DFT results

Formula; Space group; Case; Functional; Remark; Result; lab value
TlGeSbBr6; P312; -; r2SCANh; -; "calculated maximum gap around the Fermi energy 2.696 eV; calculated electronic gap between occupied and empty levels 2.696 eV"; -
orthorhombic perovskite YScO₃; -; lanthanum replacing scandium (La_Sc), with 12.5% lanthanum; DD-RSH-CAM; -; "calculated maximum gap around the Fermi energy 7.417 eV; calculated electronic gap between occupied and empty levels 7.417 eV"; YScO3 (amorphous): band gap 6.0 eV (film)
tetragonal Fr₄TiSe₄; I4̄2m; -; M06-SX; -; "calculated maximum gap around the Fermi energy 3.003 eV; calculated electronic gap between occupied and empty levels 3.003 eV"; -
orthorhombic MoSTe; Pnma; selenium replacing sulfur (Se_S), 1 in every 8 substituted; HSE06+D3(BJ); -; "calculated maximum gap around the Fermi energy 1.051 eV; calculated electronic gap between occupied and empty levels 1.051 eV"; -
tetragonal BaMg₂P₂; I4/mmm; selenium replacing phosphorus (Se_P), 1 in every 18 substituted; optB88-vdW; -; "calculated maximum gap around the Fermi energy 0.853 eV; calculated electronic gap between occupied and empty levels 0.000 eV"; -
Mg2ScSbO6; R3; -; GW (G₀W₀@r2SCAN); -; "calculated maximum gap around the Fermi energy 6.296 eV; calculated electronic gap between occupied and empty levels 6.296 eV"; -
orthorhombic Ga₂GeO₅; Pnnm; chromium replacing germanium (Cr_Ge), 1 in every 4 substituted; HSEsol; -; "calculated maximum gap around the Fermi energy 3.870 eV; calculated electronic gap between occupied and empty levels 3.870 eV; net spin magnetic moment per cell 2 μB; maximum site-projected spin moment 1.687 μB"; -
orthorhombic ordered PbS₀.₆₂₅Se₀.₃₇₅; Pmm2; -; ωB97X; -; "calculated maximum gap around the Fermi energy 4.846 eV; calculated electronic gap between occupied and empty levels 4.846 eV"; -
Ag2CdSnS2Se2; C2; neutral S-on-Sn antisite, 32-atom cell; DFT-HSE06; -; "calculated maximum gap around the Fermi energy 0.495 eV; calculated electronic gap between occupied and empty levels 0.495 eV"; -
stibnite Sb₂S₃; Pnma; carbon replacing sulfur (C_S) (2-fold site), 1 in every 24 substituted; rVV10; -; "calculated maximum gap around the Fermi energy 0.740 eV; calculated electronic gap between occupied and empty levels 0.000 eV"; undoped Sb2S3 (orthorhombic, Pnma): band gap 1.72 eV (298 K, direct)
tetragonal ZrGeO₄; I4₁/a; palladium replacing germanium (Pd_Ge), 1 in every 4 substituted; TASK; doubtful; calculated maximum gap around the Fermi energy 2.119 eV; -
monoclinic PbCd₅S₂Se₄; Cm; neutral hydrogen at an interstitial site (Hᵢ), supercell of 36 atoms; DFT (LDA); -; "calculated maximum gap around the Fermi energy 0.706 eV; calculated electronic gap between occupied and empty levels 0.000 eV"; -
monoclinic Sb₄SSe₃Te₂; Cm; -; HSE06+D3; -; "calculated maximum gap around the Fermi energy 0.734 eV; calculated electronic gap between occupied and empty levels 0.734 eV"; -
rhombohedral RbTlS; R3m; radium replacing rubidium (Ra_Rb), 1 in every 12 substituted; DFT-HSE06; -; "calculated maximum gap around the Fermi energy 1.393 eV; calculated electronic gap between occupied and empty levels 0.554 eV; net spin magnetic moment per cell 1 μB; maximum site-projected spin moment 0.093 μB"; -
LiNbO3-type ZnTiO₃; R3c; indium replacing titanium (In_Ti), 1 in every 14 substituted; DFT-HSE06; doubtful: the k-mesh, or the interpolation on it, may be too coarse; calculated maximum gap around the Fermi energy 4.525 eV; undoped ZnTiO3 (R-3): band gap 3.06 eV
rhombohedral In₃Al₃PAs₅; R3; tin replacing aluminum (Sn_Al) (site 3 of 3), 1 in every 6 substituted; PBE0; -; "calculated maximum gap around the Fermi energy 0.829 eV; maximum site-projected spin moment 0.151 μB"; -
rhombohedral Sc₂CdSnO₆; R3; -; DFT-HSE06; -; "calculated maximum gap around the Fermi energy 4.314 eV; calculated electronic gap between occupied and empty levels 4.314 eV"; -
Li₂TeI₆; -; antimony replacing tellurium (Sb_Te) in a sheet, 1 in every 7 substituted; HISS; -; "calculated maximum gap around the Fermi energy 1.974 eV; calculated electronic gap between occupied and empty levels 0.698 eV; net spin magnetic moment per cell 1 μB; maximum site-projected spin moment 0.109 μB"; -
trigonal Ba₃SrTa₂O₉; P3̄m1; selenium replacing tantalum (Se_Ta), 1 in every 4 substituted; DFT-HSE06; -; "calculated maximum gap around the Fermi energy 2.581 eV; calculated electronic gap between occupied and empty levels 1.157 eV; net spin magnetic moment per cell 1 μB; maximum site-projected spin moment 0.172 μB"; -
Bi₂In₂Sb₂Te₉; -; magnesium replacing bismuth (Mg_Bi) in a sheet, 1 in every 4 substituted; DFT-PBEsol; -; "calculated maximum gap around the Fermi energy 0.360 eV; calculated electronic gap between occupied and empty levels 0.000 eV"; -
tetragonal MgAg₂SnSe₄; I4̄2m; -; DFT-HSE06; -; "calculated maximum gap around the Fermi energy 1.095 eV; calculated electronic gap between occupied and empty levels 1.095 eV"; -
trigonal Ge₂As₂Te₅; P3̄m1; -; rev-vdW-DF2; -; "calculated maximum gap around the Fermi energy 0.256 eV; calculated electronic gap between occupied and empty levels 0.256 eV"; -
tetragonal ordered Ga₀.₂₅Al₀.₇₅N; I4̄2m; neutral aluminum monovacancy (V_Al) (site 1 of 2), supercell of 40 atoms; DFT-HSE06; -; "calculated maximum gap around the Fermi energy 2.339 eV; calculated electronic gap between occupied and empty levels 1.358 eV; net spin magnetic moment per cell 3 μB; maximum site-projected spin moment 0.544 μB"; Ga0.25Al0.75N (alloy, wurtzite, P63mc): band gap 5.25 eV (film, 300 K, deep-UV photoluminescence)
Ag2O3; Fdd2; -; DFT-HSE06; -; "calculated maximum gap around the Fermi energy 1.735 eV; calculated electronic gap between occupied and empty levels 1.735 eV"; -
rock-salt SnSe; -; cobalt replacing tin (Co_Sn), with 3.7% cobalt; DFT-HSE06; doubtful; "calculated maximum gap around the Fermi energy 0.604 eV; calculated electronic gap between occupied and empty levels 0.604 eV; net spin magnetic moment per cell 3 μB"; undoped SnSe (orthorhombic, Pnma): band gap 0.9 eV
monoclinic GaI₂; C2/m; zinc replacing gallium (Zn_Ga), 1 in every 8 substituted; rVV10; -; "calculated maximum gap around the Fermi energy 0.860 eV; calculated electronic gap between occupied and empty levels 0.000 eV"; -
tetragonal CdO; I4/mcm; nitrogen replacing oxygen (N_O), 1 in every 16 substituted; DFT-HSE06; -; "calculated maximum gap around the Fermi energy 0.653 eV; calculated electronic gap between occupied and empty levels 0.000 eV"; undoped CdO (Fm-3m): band gap 0.84 eV (100 K, thermoreflectance)
orthorhombic Bi₂Al₄O₉; Pbam; mercury replacing aluminum (Hg_Al) (6-fold site), 1 in every 8 substituted; DFT-HSE06; doubtful: the run may have ended in a false, metastable or unconverged electronic or spin state; "calculated maximum gap around the Fermi energy 2.620 eV; calculated electronic gap between occupied and empty levels 0.000 eV; net spin magnetic moment per cell 0.000 μB; maximum site-projected spin moment 0.000 μB"; -
rhombohedral Sc₃InO₆; R3̄; lead replacing scandium (Pb_Sc) (site 1 of 2), 1 in every 12 substituted; PBE0; -; "calculated maximum gap around the Fermi energy 2.456 eV; calculated electronic gap between occupied and empty levels 1.693 eV; net spin magnetic moment per cell 1 μB; maximum site-projected spin moment 0.301 μB"; -
triclinic Cs₄In₂S₅; P1̄; barium replacing cesium (Ba_Cs) (3-fold site), 1 in every 16 substituted; DFT-HSE06; -; "calculated maximum gap around the Fermi energy 3.188 eV; calculated electronic gap between occupied and empty levels 0.000 eV"; -
monoclinic Sc₄InAl₂N₇; Cm; -; DFT-HSE06; -; "calculated maximum gap around the Fermi energy 2.063 eV; calculated electronic gap between occupied and empty levels 2.063 eV"; -
CaTi2O4-type MgAl₂O₄; -; antimony replacing aluminum (Sb_Al), 1 in every 12 substituted; DD-RSH-CAM; -; "calculated maximum gap around the Fermi energy 5.489 eV; calculated electronic gap between occupied and empty levels 5.489 eV"; -